DFT results

Q: What does vdW-DF2 give for HfIrSi in Pnma, No. 62?
A: The mean density of states in a window of roughly ±0.4 eV centred on E_F is 0.557 states/eV per atom, the VRH shear modulus G is 91.22 GPa, the polycrystalline Young's modulus (Hill) is 234.5 GPa, the Hill-averaged Poisson ratio is 0.285, the longitudinal sound speed in the polycrystalline material is 4.817 km s⁻¹ and the polycrystalline transverse sound velocity is 2.639 km s⁻¹.

Q: What does r2SCAN give for FeTa5 in Cmmm, No. 65 (FM)?
A: The mean density of states in a window of roughly ±0.4 eV centred on E_F is 0.987 states/eV per atom, the spin polarisation of the electronic states near the Fermi level is 6.46 % and the highest spin magnetic moment among all atomic sites is 1.692 Bohr magnetons.

Task: estimate the PBEsol result for FeMgO2 in P4/mmm, No. 123.
Answer: mean density of states in a window of roughly ±0.4 eV centred on E_F 0.571 states/eV per atom, spin polarisation of the electronic states near the Fermi level -80.85 % and highest spin magnetic moment among all atomic sites 3.493 Bohr magnetons

Q: What does PBEsol give for Ba3O6RuSb2 in P-3m1, No. 164?
A: The mean density of states in a window of roughly ±0.4 eV centred on E_F is 0.412 states/eV per atom.

Q: What does r2SCAN give for AgBa2CuLa2O8 in Amm2, No. 38?
A: The mean density of states in a window of roughly ±0.4 eV centred on E_F is 0.246 states/eV per atom.

Q: What does PBEsol give for Zr6CN5 in C2/m (-2% uniaxial strain along [010])?
A: The mean density of states in a window of roughly ±0.4 eV centred on E_F is 0.281 states/eV per atom, the strain energy is 6.202 meV atom⁻¹ and the uniaxial stress (+ tensile, − compressive) is -8.193 GPa.

Task: estimate the PBEsol result for TaNbW2Co8 in P3m1 (-1.5% uniaxial strain along [1-100]).
Answer: mean density of states in a window of roughly ±0.4 eV centred on E_F 1.466 states/eV per atom, strain energy 3.478 meV atom⁻¹ and uniaxial stress (+ tensile, − compressive) -6.307 GPa

Q: What does HSE06+D3(BJ) give for C6H12AgN2O8 in P-1, No. 2 ((001) biaxial strain, ε_∥ = +2.4%, ε_⊥ = 0)?
A: The mean density of states in a window of roughly ±0.4 eV centred on E_F is 0.096 states/eV per atom.

Task: estimate the r2SCAN result for delta-dinickel silicide (ε_biax = -2.25% in the (100) plane).
Answer: mean density of states in a window of roughly ±0.4 eV centred on E_F 0.353 states/eV per atom, strain energy 10.73 meV atom⁻¹ and average in-plane stress (tensile positive) -7.015 GPa

Q: What does MS-B86bl give for Hf7Rh6 in R-3m, No. 166?
A: The mean density of states in a window of roughly ±0.4 eV centred on E_F is 0.786 states/eV per atom.

Task: estimate the HSE06 result for Al4FeMn4Ni4Ru3 in P-43m, No. 215 (lattice parameters set to Mn4FeRu3Ni4Ga4 values).
Answer: mean density of states in a window of roughly ±0.4 eV centred on E_F 0.190 states/eV per atom, spin polarisation of the electronic states near the Fermi level 45.16 % and highest spin magnetic moment among all atomic sites 4.069 Bohr magnetons

Q: What does GFN1-xTB (tight binding) give for Pt5SSe8Te in P3m1, No. 156 ((0001) biaxial strain, ε_∥ = +2.25%, ε_⊥ = 0)?
A: The mean density of states in a window of roughly ±0.4 eV centred on E_F is 0.326 states/eV per atom.

Q: What does PBEsol give for Mn2Ni6PdPt5Ru2 in Fmm2, No. 42?
A: The mean density of states in a window of roughly ±0.4 eV centred on E_F is 1.313 states/eV per atom, the spin polarisation of the electronic states near the Fermi level is -2.86 % and the highest spin magnetic moment among all atomic sites is 3.590 Bohr magnetons.

Q: What does PBEsol+SOC give for iron sesquioxide in Ia-3, No. 206?
A: The mean density of states in a window of roughly ±0.4 eV centred on E_F is 1.238 states/eV per atom, the highest spin magnetic moment among all atomic sites is 3.625 Bohr magnetons and the largest orbital moment magnitude on any atom is 0.121 Bohr magnetons.
When Fe2O3 (Ia-3) is measured, the ordered moment is 4.02 μB (for Fe, 10 K, neutron powder diffraction).

Task: estimate the r2SCAN+rVV10 result for γ-GeTe in Pnma (at 2 GPa).
Answer: mean density of states in a window of roughly ±0.4 eV centred on E_F 0.140 states/eV per atom

Q: What does PBEsol give for CrPd6W in Pmm2, No. 25?
A: The mean density of states in a window of roughly ±0.4 eV centred on E_F is 0.835 states/eV per atom and the highest spin magnetic moment among all atomic sites is 2.914 Bohr magnetons.

Q: What does LDA give for Sc6Ru4CuAu in I4/mmm (+4.5% shear strain between [100] and [001])?
A: The mean density of states in a window of roughly ±0.4 eV centred on E_F is 0.511 states/eV per atom.

Task: estimate the PBEsol result for CrO2S3Sb2 in I4/mmm, No. 139 (opposite spins on successive (001) layers).
Answer: mean density of states in a window of roughly ±0.4 eV centred on E_F 0.474 states/eV per atom, highest spin magnetic moment among all atomic sites 2.640 Bohr magnetons and energy relative to the FM-initialized state -3.75 meV per Cr atom

Task: estimate the PBEsol result for Mg4NiRhPd2Sb4 in I222.
Answer: mean density of states in a window of roughly ±0.4 eV centred on E_F 0.506 states/eV per atom

Task: estimate the PBEsol result for AsP2Sb3Sc6 in C2/m, No. 12 ((010) biaxial strain, ε_∥ = -1.5%, ε_⊥ = 0).
Answer: mean density of states in a window of roughly ±0.4 eV centred on E_F 0.266 states/eV per atom, strain energy 6.191 meV atom⁻¹ and average in-plane stress (tensile positive) -3.219 GPa

Task: estimate the r2SCAN result for Hf3N4Nb in Pmmm, No. 47.
Answer: mean density of states in a window of roughly ±0.4 eV centred on E_F 0.313 states/eV per atom

Q: What does r2SCAN give for TaNb11 in Immm (+1% biaxial strain in the (010) plane)?
A: The mean density of states in a window of roughly ±0.4 eV centred on E_F is 1.391 states/eV per atom, the strain energy is 1.426 meV atom⁻¹ and the average in-plane stress (tensile positive) is 1.400 GPa.

Task: estimate the r2SCAN result for BiLa2Te in Fddd, No. 70.
Answer: mean density of states in a window of roughly ±0.4 eV centred on E_F 0.522 states/eV per atom

Q: What does HSE06 give for HfInZr6 in Cmmm, No. 65 (ordered Cmmm structure)?
A: The mean density of states in a window of roughly ±0.4 eV centred on E_F is 0.901 states/eV per atom.

Q: What does LDA give for Mn2Cu9Sb in P4/mmm (at 3 GPa)?
A: The mean density of states in a window of roughly ±0.4 eV centred on E_F is 0.604 states/eV per atom, the spin polarisation of the electronic states near the Fermi level is -46.69 % and the highest spin magnetic moment among all atomic sites is 3.360 Bohr magnetons.

Q: What does AM05 give for As2Fe2O7 in P21/c, No. 14?
A: The mean density of states in a window of roughly ±0.4 eV centred on E_F is 0.482 states/eV per atom, the spin polarisation of the electronic states near the Fermi level is -96.95 % and the highest spin magnetic moment among all atomic sites is 3.612 Bohr magnetons.

Task: estimate the optPBE-vdW result for La3YSc2O6 in C2/m (+0.5% uniaxial strain along [001]).
Answer: mean density of states in a window of roughly ±0.4 eV centred on E_F 0.359 states/eV per atom

Task: estimate the HSE06 result for Y6Rh2Al5InGe4 in Amm2.
Answer: mean density of states in a window of roughly ±0.4 eV centred on E_F 0.230 states/eV per atom

Task: estimate the PBEsol result for Nb4Si2BC in P312.
Answer: mean density of states in a window of roughly ±0.4 eV centred on E_F 0.390 states/eV per atom

Task: estimate the N12 result for Bi10La6NbTi in P-31m, No. 162 (ε_biax = +1% in the (0001) plane).
Answer: mean density of states in a window of roughly ±0.4 eV centred on E_F 0.741 states/eV per atom

Q: What does PBEsol give for CoFe4Se8 in C2/m, No. 12?
A: The mean density of states in a window of roughly ±0.4 eV centred on E_F is 0.810 states/eV per atom, the spin polarisation of the electronic states near the Fermi level is 5.20 % and the highest spin magnetic moment among all atomic sites is 1.126 Bohr magnetons.

Q: What does HSE06 give for Hf2MoN6Nb3 in Amm2, No. 38?
A: The mean density of states in a window of roughly ±0.4 eV centred on E_F is 0.252 states/eV per atom.